Calculated properties

rhombohedral MnSnSe₃ (#146), ferromagnetic configuration by r2SCAN meta-GGA (remark: doubtful: it includes the strain energy of another functional's geometry) -> E_f -0.54 eV/atom
C14 Laves phase TiFe2 (P63/mmc) by GGA-PBE (remark: doubtful) -> E_f -0.29 eV/atom; vs lab value: formation enthalpy -87.446 kJ/mol, or -0.30211 eV/atom (298 K)
NaGe3 (Pm-3m) by PET-OMAD-S (machine-learned potential) -> E_f 0.09 eV/atom
rhombohedral Mg₂PbZnTe₄ (#160) by MACE-MPA-0 (machine-learned potential) -> E_f -0.60 eV/atom
TiInO3 (R3c) by r2SCAN meta-GGA (remark: doubtful: it includes the strain energy of another functional's geometry) -> E_f -2.37 eV/atom
monoclinic CoPt₂NiSi₄ (#6) by r2SCAN meta-GGA (remark: doubtful: it includes the strain energy of another functional's geometry) -> E_f -0.59 eV/atom
trigonal TiSeTe (#156) by PBE+D3(BJ) -> E_f -0.92 eV/atom
trigonal Cd₂AsBr (#156) by DFT-LDA -> E_f -0.36 eV/atom
tetragonal BaSrZrTiO₆ (#129) by r2SCAN meta-GGA -> E_f -3.50 eV/atom
ZrSi2O6 (C222) by SCAN (remark: doubtful: it includes the strain energy of another functional's geometry) -> E_f -3.20 eV/atom
orthorhombic KTiSn₂O₆ (#38) by SevenNet-0 (machine-learned potential) -> E_f -1.91 eV/atom
tetragonal HfNbO₄ (#88) by MACE-MPA-0 (machine-learned potential) -> E_f -3.05 eV/atom
rhombohedral tin carbide (SnC) (#160) by DFT-LDA (remark: doubtful: it includes the strain energy of another functional's geometry) -> E_f 0.84 eV/atom
cubic germanium(IV) nitride (Ge₃N₄) (#220) by DFT-LDA -> E_f -0.42 eV/atom; vs lab value: Ge3N4 (phase not stated): formation enthalpy -65.3 kJ/mol (298 K)
Gd2HfRh5B2 (P4/mbm) by PBE+U -> E_f -0.77 eV/atom
rhombohedral iron(III) oxide (Fe₂O₃) (#167) by DFT-LDA -> E_f -1.58 eV/atom; vs lab value: Fe2O3 (α, R-3c): formation enthalpy -824.2 kJ/mol, or -1.708 eV/atom (298 K)
SnPtSe4 (P2/m) by DFT-LDA (remark: doubtful: it includes the strain energy of another functional's geometry) -> E_f -0.38 eV/atom
monoclinic PtCuAl₂ (#8) by RPBE (remark: doubtful: it includes the strain energy of another functional's geometry) -> E_f -0.56 eV/atom
monoclinic InScO₃ (#12) by SevenNet-l3i5 (machine-learned potential) -> E_f -2.48 eV/atom
trigonal NiAl₂ (#164) by SevenNet-0 (machine-learned potential) -> E_f -0.35 eV/atom
YScAlN3 (C2/m) by DFT-LDA (remark: doubtful: it includes the strain energy of another functional's geometry) -> E_f -1.80 eV/atom
monoclinic AlGaPAs (#6) by MACE-MPA-0 (machine-learned potential) -> E_f -0.47 eV/atom
monoclinic AlB₃N₄ (#12) by rev-vdW-DF2 -> E_f -1.08 eV/atom
hexagonal MoReS₄ (#187) by GGA-PBEsol (remark: doubtful: it includes the strain energy of another functional's geometry) -> E_f -0.66 eV/atom
rhombohedral GeAl₂Te₄ (#166) by r²SCAN+D3(BJ) -> E_f -0.08 eV/atom
monoclinic Au₉InSn₂ (#3) by WC (remark: doubtful: it includes the strain energy of another functional's geometry) -> E_f -0.07 eV/atom
TiZrBi₂Br₂, 2D slab by GGA-PBE -> E_f -0.58 eV/atom
rhombohedral ScSbSe₃ (#160) by PBE+D3(BJ) -> E_f -0.97 eV/atom
cubic FeRu (#227) by GGA-PBEsol (remark: not the ground state) -> E_f 0.17 eV/atom
trigonal WSSe (#164) by MS2 (remark: doubtful: it includes the strain energy of another functional's geometry) -> E_f -0.69 eV/atom
ZrMoS4 (P2/m) by DFT-LDA (remark: doubtful: it includes the strain energy of another functional's geometry) -> E_f -1.12 eV/atom
tetragonal PTO (#99) by GGA-PBE (remark: doubtful: it includes the strain energy of another functional's geometry) -> E_f -2.29 eV/atom; vs lab value: formation enthalpy -1194 kJ/mol (298 K, Kubaschewski's thermochemical tables)